{"formula": "B-V2O5", "sg": "C2/c", "xc": "r²SCAN", "calculated least direct gap [eV]": 1.80, "measured": "V2O5 (Pmmn): smallest direct gap 2.3 eV (powder, diffuse reflectance)"}
{"formula": "ScTeCl", "sg": "Pmmn", "xc": "r²SCAN+D4", "energy of formation [eV/atom]": -1.88}
{"formula": "LaCuZnP2", "sg": "P3m1", "xc": "GGA-PBE", "energy of formation [eV/atom]": -0.80}
{"formula": "Ca2La2Sb3", "sg": "I213", "xc": "r²SCAN", "largest atomic moment [μB]": 0.20, "magnetisation [T]": 0.05, "size of the spin polarisation at Fermi level [%]": 80, "lead of parallel spins over the best other order [meV per magnetic atom]": 10}
{"formula": "V2Ni", "sg": "I4/mcm", "xc": "r²SCAN", "density [g/cm³]": 7.01, "energy above competing phases [meV/atom]": 105, "cohesive energy [eV/atom]": 4.74, "states at Fermi level [per eV per atom]": 0.97}
{"formula": "Rb3In2As3", "sg": "P-62m", "xc": "r²SCAN+rVV10", "energy of formation [eV/atom]": -0.51}
{"formula": "AgGa2O4H", "sg": "R-3m", "xc": "a symmetry test for piezoelectricity", "largest piezoelectric shear coefficient [pC/N]": 0.0}
{"formula": "RbVTeO6", "sg": "P21", "xc": "r²SCAN", "remark": "without LO-TO splitting", "top optical phonon [cm-1]": 970}
{"formula": "perovskite-type Sc3InB", "xc": "r²SCAN", "volume [Å³/atom]": 20.5, "measured": "volume 18.96 Å³/atom (diffraction)"}
{"formula": "CaPaPt4", "sg": "I4mm", "xc": "r²SCAN", "density [g/cm³]": 15.01, "energy above competing phases [meV/atom]": 116, "cohesive energy [eV/atom]": 6.17, "states at Fermi level [per eV per atom]": 0.36}
{"formula": "Ba2CdAs2", "sg": "Cmc21", "xc": "r²SCAN+rVV10", "density [g/cm³]": 5.53, "energy above competing phases [meV/atom]": -60, "cohesive energy [eV/atom]": 3.54}
{"formula": "SrAg2Br4", "sg": "I4/mmm", "xc": "r²SCAN, of the electrons alone", "refractive index": 2.016, "birefringence": 0.016}
{"formula": "MnCrTe2", "sg": "P42/mmc", "xc": "r²SCAN+rVV10", "volume [Å³/atom]": 30.3}
{"formula": "WB2O6", "sg": "C2", "xc": "r²SCAN", "volume [Å³/atom]": 12.3}
{"formula": "NaAlF4", "sg": "Cmcm", "xc": "a symmetry test for piezoelectricity", "size of the longitudinal piezoelectric coefficient d along c [pC/N]": 0.0, "largest coupling of a longitudinal thickness vibration [%]": 0.0, "largest longitudinal piezoelectric strain coefficient [pC/N]": 0.0, "largest longitudinal piezoelectric stress coefficient [C/m²]": 0.00, "largest transverse coefficient e31,f of a clamped film [C/m²]": 0.00, "largest longitudinal piezoelectric voltage coefficient [mV m/N]": 0}
{"formula": "Bi2SeS2", "sg": "R-3m", "xc": "r²SCAN+rVV10", "density [g/cm³]": 6.86, "energy above competing phases [meV/atom]": 42, "cohesive energy [eV/atom]": 3.20}
{"formula": "Mg2RuGe", "sg": "P63/mmc", "xc": "r²SCAN", "energy of formation [eV/atom]": -0.26}
{"formula": "Li2BaSrBi2", "sg": "P-3m1", "xc": "r²SCAN+rVV10", "net moment [μB/atom]": 0.00}
{"formula": "Cs2O2", "sg": "Cmce", "xc": "r²SCAN", "density [g/cm³]": 4.71, "energy above competing phases [meV/atom]": 12, "cohesive energy [eV/atom]": 2.89, "measured": "Cs2O2 (Immm): density 4.74 g/cm³ (powder, X-ray density)"}
{"formula": "Rb4Hg3Sn3F18", "sg": "C2/m", "xc": "r²SCAN+rVV10 with independent particles and HSE06's gap, at 589 nm", "birefringence at 589 nm, if that lies below the direct gap": 0.435, "refractive index at 589 nm, if that lies below the direct gap": 1.78}
{"formula": "LiScAs2O7", "sg": "C2", "xc": "a calculation of effective masses (r²SCAN on HSE06's structure, without spin-orbit coupling)", "hole mass in the lightest direction [mₑ]": 2.38, "hole mass in the heaviest direction [mₑ]": 8.36, "holes' distance to the next band at their edge [eV]": 0.32, "electrons' least distance to the next band, among the states near their edge [eV]": 1.16, "holes' least distance to the next band, among the states near their edge [eV]": 0.15}
{"formula": "LiSbTeO6", "sg": "P312", "xc": "r²SCAN", "density [g/cm³]": 5.32, "energy above competing phases [meV/atom]": 1, "cohesive energy [eV/atom]": 4.05}
{"formula": "HgZn3O4", "sg": "C2", "xc": "r²SCAN+rVV10", "calculated band gap [eV]": 1.02}
{"formula": "AuAlS2", "sg": "R-3m", "xc": "r²SCAN+rVV10", "hole mass in the heaviest direction [mₑ]": 0.67, "holes' distance to the next band at their edge [eV]": 1.12, "least vertical distance from the electrons' band to the next, near its edge [eV]": 1.86, "holes' least distance to the next band, among the states near their edge [eV]": 0.00}